Calculated properties

- CsIn2Te4 (space group C2/m): r²SCAN+rVV10 cell volume per atom 38.9 Å³/atom
- monoclinic ordered Na₀.₅Li₀.₅AlTe₂ (space group Pc, monoclinic): DFT-r2SCAN cell volume per atom 32.5 Å³/atom
- K2LiVO4 (space group Cmc21): DFT-r2SCAN cell volume per atom 15.5 Å³/atom; vs measured: K2LiVO4 (C2/m): volume 15.24 Å³/atom (diffraction)
- rhombohedral Ce1 Sb2 Y1 (space group R-3m, rhombohedral): DFT-r2SCAN cell volume per atom 32.0 Å³/atom
- hexagonal Mn6 Na1 O18 Sr5 (space group P6₃/mcm, hexagonal): DFT-r2SCAN cell volume per atom 11.5 Å³/atom
- tetragonal Hf4 Mo1 Te4 (space group I4/m, tetragonal): DFT-r2SCAN cell volume per atom 23.6 Å³/atom
- rhombohedral Ba4 Ge19 Zn4 (space group R3c, rhombohedral): DFT-r2SCAN cell volume per atom 23.1 Å³/atom
- pyrite-type SiO2 (space group Pa-3): PBE0 cell volume per atom 7.2 Å³/atom; vs measured: SiO2 (P3121): volume 12.58 Å³/atom (diffraction)
- monoclinic B1 La2 N3 (space group P2₁/c, monoclinic): DFT-r2SCAN cell volume per atom 14.5 Å³/atom
- hexagonal Au3 K2 O8 Si4 (space group P6/mmm, hexagonal): DFT-r2SCAN cell volume per atom 18.2 Å³/atom
- rhombohedral B2 Li1 O6 Sb1 (space group R-3, rhombohedral): DFT-HSE06 cell volume per atom 9.7 Å³/atom
- cubic Fe16 Li12 O32 Si1 (space group P-43m, cubic): r²SCAN+U cell volume per atom 9.6 Å³/atom
- Hf3PbB4 (space group P-6m2): DFT-r2SCAN cell volume per atom 13.0 Å³/atom
- Y2NF (space group R-3m): DFT-r2SCAN cell volume per atom 15.4 Å³/atom
- NaBa3CaSiS4 (space group I-4): DFT-r2SCAN cell volume per atom 29.3 Å³/atom
- Hf6Ta3Sn4C6 (space group P-3m1): DFT (LDA) cell volume per atom 15.0 Å³/atom
- trigonal Mg7 N3 Nb2 O6 (space group P-3m1, trigonal): DFT-r2SCAN cell volume per atom 9.8 Å³/atom
- trigonal Mg2 O9 Ta2 V2 (space group P-3c1, trigonal): DFT-HSE06 cell volume per atom 10.9 Å³/atom
- PbNb2O6 (space group C2/c): r²SCAN+rVV10 cell volume per atom 13.0 Å³/atom; vs measured: PbNb2O6 (R3m): volume 13.62 Å³/atom (diffraction)
- tetragonal O26 Sr23 (space group P4mm, tetragonal): DFT-r2SCAN cell volume per atom 17.3 Å³/atom
- orthorhombic Ir1 O1 Sn1 Ti6 (space group Pmn2₁, orthorhombic): DFT-PBEsol cell volume per atom 14.8 Å³/atom
- monoclinic Al3 Gd4 O16 Ta2 Tl1 (space group P2₁/c, monoclinic): DFT-r2SCAN cell volume per atom 12.1 Å³/atom
- monoclinic Cs1 O5 Ti2 Tl1 (space group Cm, monoclinic): DFT-HSE06 cell volume per atom 17.8 Å³/atom
- TiTa6V12WS38 (space group P3): DFT-r2SCAN cell volume per atom 19.3 Å³/atom